HSE06 gives the La-Cu-Ga compound La3Cu2Ga2 (C2/m) a heat of formation of -0.45 eV per atom.

In the lab, CsAgCdS2 (alloy, I4/mmm) shows a band gap of 2.42 eV (diffuse reflectance). mTASK gives cesium silver cadmium sulfide (CsAgCdS2) (I-4m2) a computed Eg (direct) of 2.550 eV.

PBEsol predicts that HfZrAl (P63/mmc) has a heat of formation of -0.32 eV per atom.

PBEsol gives MgZrZn (P4/nmm) a lowest zone-center optical phonon frequency (negative if imaginary) of 70.15 cm⁻¹.

PET-OMat-S (machine-learned potential) predicts that TiPdNi2Ge2 (P4mm) (remark: without LO-TO splitting) has a highest optical phonon frequency at Γ of 287 cm⁻¹.

PBEsol gives LaCN2Cl (P21/m) (remark: doubtful) a hole conductivity effective mass (directional harmonic mean) of 0.859 m_e.

SevenNet-l3i5 (machine-learned potential) predicts that NbWSi3C5 (P3m1) has a bulk modulus of 183 GPa.

LDA gives the Co-Ni-Al compound CoNi5Al (I4mm) a computed VBM–CBM gap of 0.00 eV.